Computed values

DFT (LDA) predicts that Nb (niobium metal) (remark: doubtful) has a Voigt–Reuss–Hill shear modulus of 22.88 GPa, a Voigt-Reuss-Hill Poisson ratio ν_VRH of 0.443, a polycrystalline longitudinal sound velocity of 4.947 km s⁻¹, a polycrystalline shear wave velocity of 1.588 km s⁻¹ and a θD from the mean sound velocity of 209.3 K. When it is measured, the shear modulus is 37.5 GPa (bcc, polycrystal, 298 K, commercial purity), the Poisson's ratio is 0.397 (293 K, isotropic aggregate), the longitudinal speed of sound is 4.92 km/s (polycrystal, 293 K), the transverse speed of sound is 2100 m/s (bcc) and the Debye temperature is 275 K (compiled low-temperature limit). PET-OMAD-S (machine-learned potential) gives CdAu2GeSe2Te2 (Fmm2, #42) a Voigt–Reuss–Hill shear modulus of 13.44 GPa, a VRH Young's modulus of 37.34 GPa, a Voigt-Reuss-Hill Poisson ratio ν_VRH of 0.389, a polycrystalline longitudinal sound velocity of 3.183 km s⁻¹, a polycrystalline shear wave velocity of 1.357 km s⁻¹ and a θD from the mean sound velocity of 150.0 K. MACE-MPA-0 (machine-learned potential) gives Ca4Au2O (P21/m) a Voigt–Reuss–Hill shear modulus of 7.36 GPa, a VRH Young's modulus of 20.58 GPa, a Voigt-Reuss-Hill Poisson ratio ν_VRH of 0.398, a polycrystalline longitudinal sound velocity of 2.934 km s⁻¹, a polycrystalline shear wave velocity of 1.206 km s⁻¹ and a θD from the mean sound velocity of 135.9 K. PET-MAD-S 1.6 (machine-learned potential) predicts that Al5Ru6Si (Cmmm, #65) has a Voigt–Reuss–Hill shear modulus of 114.0 GPa, a VRH Young's modulus of 289.2 GPa, a Voigt-Reuss-Hill Poisson ratio ν_VRH of 0.268, a polycrystalline longitudinal sound velocity of 6.642 km s⁻¹, a polycrystalline shear wave velocity of 3.739 km s⁻¹ and a θD from the mean sound velocity of 526.0 K. EAM (force field) gives Ag5Cu3 (Amm2) a Voigt–Reuss–Hill shear modulus of 30.03 GPa, a VRH Young's modulus of 82.84 GPa, a Voigt-Reuss-Hill Poisson ratio ν_VRH of 0.379, a polycrystalline longitudinal sound velocity of 3.969 km s⁻¹, a polycrystalline shear wave velocity of 1.750 km s⁻¹ and a θD from the mean sound velocity of 236.2 K. PET-OMat-S (machine-learned potential) gives ZnCu2SiS3Te (Cc, #9) a Voigt–Reuss–Hill shear modulus of 27.36 GPa, a VRH Young's modulus of 71.90 GPa, a maximum zone-centre phonon frequency ω_max of the modelled cell of 451.9 cm-1, an energy difference ΔE with respect to the Cm arrangement having 50% dissimilar-atom pairs of 22.07 meV atom⁻¹, a Voigt-Reuss-Hill Poisson ratio ν_VRH of 0.314 and a polycrystalline longitudinal sound velocity of 4.728 km s⁻¹. MEAM (force field) gives NiFe3Mn4 (I4/mmm, #139) a Voigt–Reuss–Hill shear modulus of 63.61 GPa, a VRH Young's modulus of 167.8 GPa, a C11 of 271.2 GPa, a C12 of 57.58 GPa, a C13 of 134.5 GPa and a C33 of 195.3 GPa. PET-OMat-S (machine-learned potential) predicts that Sn2GaZr5 (I4/mcm, #140) has a Voigt–Reuss–Hill shear modulus of 45.24 GPa, a VRH Young's modulus of 118.8 GPa, a C11 of 193.2 GPa, a C12 of 79.14 GPa, a C13 of 54.14 GPa and a C33 of 193.7 GPa. PET-OMat-S (machine-learned potential) predicts that Ni3CoSi2 (P-6m2, #187) has a Voigt–Reuss–Hill shear modulus of 51.95 GPa, a VRH Young's modulus of 143.9 GPa, a C11 of 316.9 GPa, a C12 of 241.2 GPa, a C13 of 115.1 GPa and a C33 of 325.2 GPa. SevenNet-0 (machine-learned potential) gives Fe6CoSi (P4/mmm) a Voigt–Reuss–Hill shear modulus of 41.38 GPa, a VRH Young's modulus of 109.7 GPa, a C11 of 258.6 GPa, a C12 of 60.90 GPa, a C13 of 106.7 GPa and a C33 of 89.31 GPa. SevenNet-0 (machine-learned potential) gives Al4ZrGeS10 (Amm2) a Voigt–Reuss–Hill shear modulus of 18.68 GPa, a VRH Young's modulus of 51.55 GPa, a Voigt-Reuss-Hill Poisson ratio ν_VRH of 0.380, a polycrystalline longitudinal sound velocity of 5.770 km s⁻¹, a polycrystalline shear wave velocity of 2.543 km s⁻¹ and a θD from the mean sound velocity of 308.4 K. MACE-MPA-0 (machine-learned potential) gives SnCdCl6 (P312, #149) a Voigt–Reuss–Hill shear modulus of 9.07 GPa, a VRH Young's modulus of 23.76 GPa, a C11 of 31.06 GPa, a C12 of 14.15 GPa, a C13 of 14.26 GPa and a C33 of 42.23 GPa. rev-vdW-DF2 predicts that SnSe2 (R-3m) has a Voigt–Reuss–Hill shear modulus of 15.30 GPa, a VRH Young's modulus of 38.82 GPa, a C11 of 95.50 GPa, a C12 of 25.02 GPa, a C13 of 12.88 GPa and a C33 of 22.63 GPa. PET-OMAD-S (machine-learned potential) predicts that AlInPSb (Pmc21, #26) has a Voigt–Reuss–Hill shear modulus of 26.10 GPa, a VRH Young's modulus of 68.06 GPa, a Voigt-Reuss-Hill Poisson ratio ν_VRH of 0.304, a theoretical Vickers hardness (Hv, empirical model) of 3.942 GPa, a polycrystalline longitudinal sound velocity of 4.503 km s⁻¹ and a polycrystalline shear wave velocity of 2.391 km s⁻¹. MACE-MPA-0 (machine-learned potential) gives PtUSb (P63/mmc, #194) a Voigt–Reuss–Hill shear modulus of 23.56 GPa, a VRH Young's modulus of 66.12 GPa, a C11 of 144.5 GPa, a C12 of 121.6 GPa, a C13 of 92.81 GPa and a C33 of 133.1 GPa. MACE-MPA-0 (machine-learned potential) predicts that LaZn2GaAl (Imm2) has a Voigt–Reuss–Hill shear modulus of 44.72 GPa, a VRH Young's modulus of 110.8 GPa, a Voigt-Reuss-Hill Poisson ratio ν_VRH of 0.239, a polycrystalline longitudinal sound velocity of 4.640 km s⁻¹, a polycrystalline shear wave velocity of 2.719 km s⁻¹ and a θD from the mean sound velocity of 330.0 K. EAM (force field) predicts that Ni5Fe (P4/mmm, #123) has a Voigt–Reuss–Hill shear modulus of 109.4 GPa, a VRH Young's modulus of 281.2 GPa, a C11 of 376.0 GPa, a C12 of 79.46 GPa, a C13 of 189.4 GPa and a C33 of 300.8 GPa. DFT-PBEsol gives Hg2KF5 (Immm, #71) a Voigt–Reuss–Hill shear modulus of 16.45 GPa, a VRH Young's modulus of 44.60 GPa, a Voigt-Reuss-Hill Poisson ratio ν_VRH of 0.355, a polycrystalline longitudinal sound velocity of 3.186 km s⁻¹ and a polycrystalline shear wave velocity of 1.508 km s⁻¹. DFT-PBEsol gives ordered Ga0.25Al0.75N (R3m, #160) a Voigt–Reuss–Hill shear modulus of 115.4 GPa, a VRH Young's modulus of 290.1 GPa, a C11 of 392.9 GPa, a C12 of 120.2 GPa and a C13 of 83.65 GPa. DFT-PBEsol gives CrLi3H6 (C2/m, #12) a Voigt–Reuss–Hill shear modulus of 27.96 GPa, a VRH Young's modulus of 68.81 GPa, a maximum local spin moment of 2.812 μB, a Voigt-Reuss-Hill Poisson ratio ν_VRH of 0.231, a polycrystalline longitudinal sound velocity of 7.003 km s⁻¹ and a polycrystalline shear wave velocity of 4.144 km s⁻¹. SevenNet-l3i5 (machine-learned potential) predicts that Nb2SiC (P63/mmc) has a Voigt–Reuss–Hill shear modulus of 87.43 GPa, a VRH Young's modulus of 225.1 GPa, a C11 of 261.4 GPa, a C12 of 114.2 GPa, a C13 of 142.4 GPa and a C33 of 268.0 GPa. DFT-PBEsol predicts that WZnCa2O6 (R3, #146) has a Voigt–Reuss–Hill shear modulus of 51.24 GPa, a VRH Young's modulus of 135.7 GPa, a C11 of 249.3 GPa, a C12 of 132.7 GPa and a C13 of 79.43 GPa. PET-OMat-S (machine-learned potential) predicts that AgZrSi2 (P4/nmm, #129) has a Voigt–Reuss–Hill shear modulus of 65.58 GPa, a VRH Young's modulus of 165.7 GPa, a C11 of 198.7 GPa, a C12 of 121.7 GPa, a C13 of 70.40 GPa and a C33 of 153.9 GPa. SevenNet-0 (machine-learned potential) predicts that Mg3Cd3S2Se4 (P3m1, #156) has a Voigt–Reuss–Hill shear modulus of 15.99 GPa, a VRH Young's modulus of 43.04 GPa, a C11 of 70.16 GPa, a C12 of 38.52 GPa, a C13 of 32.05 GPa and a C33 of 72.72 GPa. SevenNet-0 (machine-learned potential) gives SrIr3In2 (P6/mmm) a Voigt–Reuss–Hill shear modulus of 31.64 GPa, a VRH Young's modulus of 87.16 GPa, a C11 of 142.0 GPa, a C12 of 81.44 GPa, a C13 of 107.4 GPa and a C33 of 252.3 GPa. DFT-PBEsol predicts that Mg3S2Te (Immm, #71) has a Voigt–Reuss–Hill shear modulus of 42.60 GPa, a VRH Young's modulus of 104.9 GPa, a Voigt-Reuss-Hill Poisson ratio ν_VRH of 0.232, a polycrystalline longitudinal sound velocity of 5.798 km s⁻¹ and a polycrystalline shear wave velocity of 3.426 km s⁻¹. PET-MAD-S 1.6 (machine-learned potential) gives GeSn6C (Amm2) a Voigt–Reuss–Hill shear modulus of 19.00 GPa, a VRH Young's modulus of 50.62 GPa, a Voigt-Reuss-Hill Poisson ratio ν_VRH of 0.332, a theoretical Vickers hardness (Hv, empirical model) of 2.869 GPa, a polycrystalline longitudinal sound velocity of 3.584 km s⁻¹ and a polycrystalline shear wave velocity of 1.797 km s⁻¹. PET-OMat-S (machine-learned potential) predicts that Al4CuNiIr2 (Amm2, #38) has a Voigt–Reuss–Hill shear modulus of 74.40 GPa, a VRH Young's modulus of 195.8 GPa, a Voigt-Reuss-Hill Poisson ratio ν_VRH of 0.316, a polycrystalline longitudinal sound velocity of 5.365 km s⁻¹, a polycrystalline shear wave velocity of 2.781 km s⁻¹ and a θD from the mean sound velocity of 391.6 K. SevenNet-0 (machine-learned potential) predicts that SnZn3Ir4 (I4/mmm, #139) has a Voigt–Reuss–Hill shear modulus of 29.50 GPa, a VRH Young's modulus of 84.57 GPa, a C11 of 270.7 GPa, a C12 of 162.9 GPa, a C13 of 201.3 GPa and a C33 of 231.3 GPa. MEAM (force field) gives CoFe6Mn (P4/mmm, #123) a Voigt–Reuss–Hill shear modulus of 79.55 GPa, a VRH Young's modulus of 207.8 GPa, a C11 of 320.9 GPa, a C12 of 67.32 GPa, a C13 of 146.9 GPa and a C33 of 244.0 GPa. PET-OMAD-S (machine-learned potential) gives PtRuP (F-43m, #216) a Voigt–Reuss–Hill shear modulus of 77.24 GPa, a VRH Young's modulus of 209.7 GPa, a C11 of 475.4 GPa, a C12 of 130.0 GPa, a C44 of 41.98 GPa and a Voigt-Reuss-Hill Poisson ratio ν_VRH of 0.357. MACE-MPA-0 (machine-learned potential) predicts that Ti3Pd13 (P-6m2) has a Voigt–Reuss–Hill shear modulus of 63.48 GPa, a VRH Young's modulus of 169.5 GPa, a C11 of 279.0 GPa, a C12 of 133.1 GPa, a C13 of 110.1 GPa and a C33 of 279.1 GPa.